Computed values

Q: What does PBE+D3(BJ) give for AgLaF4 in P-6m2?
A: The computed minimum direct energy gap is 2.699 eV.

Task: estimate the DFT (PBEsol) result for RbPF6 in R-3 (remark: doubtful: two programs disagree under PBEsol).
Answer: volume per atom 15 Å^3/atom

Task: estimate the DFT (PBE) result for TaAlN2 in P-3m1, no. 164.
Answer: computed band-gap energy 0.0 eV

Q: What does r2SCAN+D3(BJ) give for CaMg2Bi2 in P-3m1, no. 164?
A: The electron effective mass is 0.29 m₀.

Task: estimate the revPBE result for ordered Fe2As0.5P0.5 in P4mm, no. 99 (+2.4% (001) biaxial strain, out-of-plane dimension fixed).
Answer: total magnetic moment per atom 0.0 Bohr magnetons per atom

Task: estimate the DFT (PBEsol) result for TiTaRu2 in P4/mmm (remark: without LO-TO splitting).
Answer: highest phonon wavenumber at q = 0 (without LO–TO splitting) 275 1/cm

Q: What does B3LYP give for ordered Cd0.5Zn0.5Se0.5Te0.5 in I-4m2, no. 119?
A: The computed band-gap energy is 1.4 eV.

Q: What does DFT (PBEsol) give for In5Cl9 in R-3c, no. 167?
A: The electron effective mass is 0.54 m₀.

Task: estimate the DFT (PBEsol) result for double perovskite Cs2CuBiCl6.
Answer: volume per atom 28 Å^3/atom

In experiments on unstrained YTaO4 (C2/c), the band gap is 5.0 eV (transmittance).
Task: estimate the HSE06@PBE result for yttrium orthotantalate in P21, no. 4 (+2.4% (001) biaxial strain, out-of-plane dimension fixed).
Answer: computed minimum direct energy gap 5.193 eV

Q: What does PET-OMat-S (machine-learned potential) give for CoNi2TeO6 in R3?
A: The volume per atom is 11 Å^3/atom.

Q: What does DFT (PBE) give for MnP-type chromium(III) phosphide in Pnma, no. 62?
A: The mean density of states in a window of roughly ±0.2 eV centred on EF is 0.809 states/eV per atom.